Computed values

At the a learned potential, quasi-harmonic to first order, on a structure that the potential relaxed and DFT didn't level, W$_5$GaSi$_2$ (space group I4/mcm) shows a linear thermal expansion coefficient α$_c$ at 300 K calculated with a machine learning interatomic potential of 12.5 ppm/K.
According to r2SCAN+D4, Bi$_2$Cd$_2$S$_3$I$_4$ (space group P$\bar{3}$m1) (remark: or more) has a largest principal value of the conduction-band effective mass tensor of 50 mₑ and a hole effective mass in the heaviest direction of 50 mₑ.
According to GGA-PBE, LuMgZn$_3$ (space group I$\bar{4}$m2) has a D$_{calc}$ of 6.90 g/cm3, an energy above the convex hull of competing phases of 65 meV atom⁻¹, an E$_{coh}$ per atom of 2.01 eV atom⁻¹ and an electronic DOS g(E$_F$) of 0.48 per eV per atom.
According to r2SCAN+rVV10, lithium aluminum telluride (LiAlTe$_2$) (space group Ibam) has an E$_f$ of -0.78 eV atom⁻¹.
At the r²SCAN level, ordoñezite (zinc antimonate) shows a net spin moment of 0.00 Bohr magnetons per atom.
At the r2SCAN+rVV10 level, aluminium iodide (AlI$_3$) (space group P2$_1$/c) shows a volume of 40.9 Å^3/atom. Experimentally, AlI3 (P21/c) has a volume of 41.17 Å³/atom (diffraction).
According to r²SCAN, potassium fluoroborate (KBF$_4$) (space group P$\bar{4}$2$_1$c) has a volume of 14.3 Å^3/atom. Measurements on KBF4 (Pnma) find a volume of 13.90 Å³/atom (diffraction).
According to r²SCAN, CsRh3S6 (space group P-31m) has a volume of 26.4 Å^3/atom.
At the r²SCAN level, ScCr$_3$Se$_4$S$_2$ (space group P$\bar{1}$) shows an E$_f$ of -1.17 eV atom⁻¹.
According to r²SCAN, Bi(CO$_3$)(OH) (space group Pna2$_1$) has a theoretical smallest direct band-gap energy E$_g$,dir of 4.10 eV and a bandgap calculated with spin–orbit coupling (SOC) of 3.08 eV.
According to GGA-PBEsol, Sr$_6$CaH$_{12}$Br$_2$ (space group P$\bar{6}$) has an E$_f$ of -0.84 eV atom⁻¹.
At the r2SCAN+rVV10 level, CeCl₂F₂ (space group I4/mmm, No. 139) shows a D$_{calc}$ of 3.02 g/cm3, an energy above the convex hull of competing phases of 123 meV atom⁻¹ and an E$_{coh}$ per atom of 4.79 eV atom⁻¹.
At the r²SCAN level, KNaGeF6 (space group P312) shows a theoretical energy band gap of 7.15 eV.
At the r²SCAN level, La$_4$As$_3$Te (space group R$\bar{3}$m) shows a net spin moment of 0.00 Bohr magnetons per atom.
According to r2SCAN+rVV10, ScTh$_2$Te$_4$ (space group C2/m) has a maximum on-site magnetic moment of 0.21 Bohr magnetons, a J$_s$ of 0.05 T, a spin polarization ratio at the Fermi energy (absolute value) of 47 % and an energy change from FM to the most stable non-FM ordering of 14 meV per magnetic atom.
At the r²SCAN level, Nb$_2$BAs (space group P6$_3$/mmc) shows an electrical resistivity of a square nanowire 8 nm wide at 300 K (r2SCAN) of 35.4 μΩ-cm.
At the r²SCAN level, gallium orthoarsenate (GaAsO$_4$) (space group I$\bar{4}$) shows a bulk modulus of 25 GPa, a shear modulus μ of 15 GPa and a tensile modulus of 39 GPa.
At the TASK level, LiGaSiTe$_4$ (space group I$\bar{4}$) shows a theoretical offset of the lowest direct gap above the band gap from the TASK meta-GGA of 0.45 eV.
At the r2SCAN+rVV10 level, ferroselite (iron diselenide) shows an E$_f$ of -0.34 eV atom⁻¹. In the lab, it shows a formation enthalpy of -108.7 kJ/mol (powder, 298.15 K, assessed thermochemical data).
At the GGA-PBEsol level, Lu$_2$GeTe (space group R$\bar{3}$m) shows a room-temperature resistivity of 23.4 μΩ-cm.
According to r2SCAN+rVV10, Na$_2$LiSbSe$_3$ (space group P2$_1$3) has a D$_{calc}$ of 3.97 g/cm3, an energy above the convex hull of competing phases of 42 meV atom⁻¹ and an E$_{coh}$ per atom of 3.08 eV atom⁻¹.
According to GGA-PBEsol, κ-aluminum oxide has a D$_{calc}$ of 3.74 g/cm3. Experiment gives it a density of 3.72 g/cm³ (κ).
At the r²SCAN level, LiZnAl (space group Imma) shows a net spin moment of 0.00 Bohr magnetons per atom.
According to r²SCAN, Nb$_3$Re (space group P4/mmm) has a shear modulus μ of 91.2 GPa and a tensile modulus of 241 GPa.
According to r2SCAN+rVV10, YBr$_4$O(ClO$_2$) (space group P$\bar{1}$) (remark: without LO-TO splitting) has a top zone-centre optical mode of 893 cm-1.
At the GGA-PBEsol level, RbNa₂TbCl₆ (space group R3, No. 146) (remark: 4f levels left out) shows a theoretical smallest direct band-gap energy E$_g$,dir of 5.31 eV.
At the r²SCAN level, SmCo2B2 (space group I4/mmm) shows a D$_{calc}$ of 7.84 g/cm3, an energy above the convex hull of competing phases of -51 meV atom⁻¹ and an electronic DOS g(E$_F$) of 0.33 per eV per atom.
According to an independent-particle absorption spectrum (r2SCAN, shifted to HSE06's gap), Sn$_2$Nb$_2$O$_7$ (space group I4$_1$) has a birefringence (λ = 589 nm) of 0.026, a refractive index at a wavelength of 589 nm of 3.10 and a theoretical optical absorption edge minus bandgap of 0.02 eV.
At the r²SCAN level, Hf$_3$Zr$_3$OsBi$_2$ (space group P$\bar{6}$2m) shows an E$_f$ of -0.42 eV atom⁻¹.
At the r²SCAN level, CsNaCo$_4$As$_4$ (space group P4/mmm) shows an E$_f$ of -0.34 eV atom⁻¹.
At the r²SCAN level, ScZrRhPd (space group F$\bar{4}$3m) shows a net spin moment of 0.00 Bohr magnetons per atom.
According to r2SCAN+rVV10, Al$_2$SnS$_4$ (space group I4) has an E$_f$ of -1.01 eV atom⁻¹.